compound & space group & expt. & method & compression modulus [GPa] \\
\hline
tetragonal Mg$_{2}$CdZnO$_{4}$ & I$\bar{4}$2m & - & HSE06 & 124 \\
In3GaP2Sb2 & R3m & - & HSE06 & 57 \\
Mg2NiCu & P4/mmm & - & PET-OMat-S (machine-learned potential) & 78 \\
monoclinic LaMg$_{2}$Zn$_{2}$ & C2/m & - & PBEsol & 49 \\
orthorhombic ZrSi$_{2}$C$_{3}$ & Pmm2 & - & PET-OMAD-S (machine-learned potential) & 178 \\
rhombohedral TlSiP & R3m & - & PET-MAD-S 1.6 (machine-learned potential) & 64 \\
orthorhombic TaHfV$_{2}$N$_{4}$ & Pmm2 & - & PBEsol & 317 \\
rhombohedral MgInAlO$_{4}$ & R3m & - & vdW-DF-cx & 155 \\
trigonal GaAlNP & P3m1 & - & LDA & 112 \\
MgZnSn & P63mc & - & PBEsol & 55 \\
rhombohedral BaNiLiGa & R3m & - & PET-OMat-S (machine-learned potential) & 36 \\
Zn2Pb2BiAsSb2 & P1 & - & PET-MAD-S 1.6 (machine-learned potential) & 44 \\
TiAg2In4 & P4/mmm & - & PBEsol & 82 \\
cubic In$_{7}$AlP$_{8}$ & F$\bar{4}$3m & - & PET-MAD-S 1.6+D3(BJ) (machine-learned potential) & 68 \\
orthorhombic TaTiW & Imma & - & PBEsol & 211 \\
monoclinic Cu$_{2}$HgSnTeSe$_{3}$ & Cm & - & MACE-MPA-0 (machine-learned potential) & 46 \\
tetragonal AlScZr$_{2}$ & P4mm & - & PBEsol & 89 \\
trigonal PbZnSSe & P3m1 & - & PET-OMAD-S (machine-learned potential) & 50 \\
hexagonal LiZnP & P6$_{3}$mc & - & PET-OMAD-S (machine-learned potential) & 69 \\
orthorhombic Hg$_{4}$S$_{3}$Te & Pmn2$_{1}$ & - & PET-MAD-S 1.6 (machine-learned potential) & 50 \\
tetragonal Y$_{4}$ZrCu & P4/mmm & - & SevenNet-l3i5 (machine-learned potential) & 56 \\
monoclinic Ag$_{4}$TiTe$_{2}$S$_{2}$ & C2 & - & PBEsol & 53 \\
tetragonal TaAu$_{3}$Al$_{2}$ & P4/mmm & - & PBEsol & 164 \\
Ta3Mo3Al2C4 & P3m1 & - & PBEsol & 232 \\
monoclinic WMoSiGe$_{3}$ & Cm & - & HSE06 & 203 \\
rhombohedral Hg$_{2}$Cd$_{3}$S$_{2}$Te$_{3}$ & R3m & - & Stillinger-Weber (force field) & 49 \\
orthorhombic AlB$_{3}$P$_{2}$Sb$_{2}$ & Cmm2 & - & PET-MAD-S 1.6 (machine-learned potential) & 102 \\
InPO4 & I41/amd & InPO4 (Cmcm): bulk modulus = 97 GPa (powder, synchrotron XRD in a diamond anvil cell) & PBEsol & 150 \\
cubic TiTaNb$_{2}$ & Fm$\bar{3}$m & - & PET-OMAD-S (machine-learned potential) & 139 \\
tetragonal Li$_{2}$InBS$_{4}$ & I$\bar{4}$ & - & PBEsol & 51 \\
orthorhombic B$_{3}$N$_{2}$P & Imm2 & - & AM05 & 272 \\
monoclinic Ga$_{5}$P$_{4}$Sb & Cm & - & PET-OMAD-S (machine-learned potential) & 71 \\